PET-MAD-S 1.6 (machine-learned potential) predicts that FeSi-type cobalt monosilicide (remark: without LO-TO splitting) has an ω_max(Γ) of 440 1/cm. As measured, CoSi (P213) has a highest zone-centre phonon of 420 cm⁻¹ (single crystal, infrared reflectivity).
DFT-PBEsol predicts that fcc palladium has a DOS within ~0.2 eV of E_F of 2.148 states/eV per atom, an average Fermi velocity of 2.949 10⁵ m/s, a Voigt–Reuss–Hill shear modulus of 53.58 GPa, a modulus of elasticity (Hill average) of 148.0 GPa, an elastic stiffness constant C11 of 248.3 GPa and an elastic stiffness constant C12 of 187.4 GPa. Measurements on it find a shear modulus of 48.3 GPa, a Young's modulus of 115 GPa, a C11 of 227 GPa (single crystal) and a C12 of 176.04 GPa (single crystal, 300 K).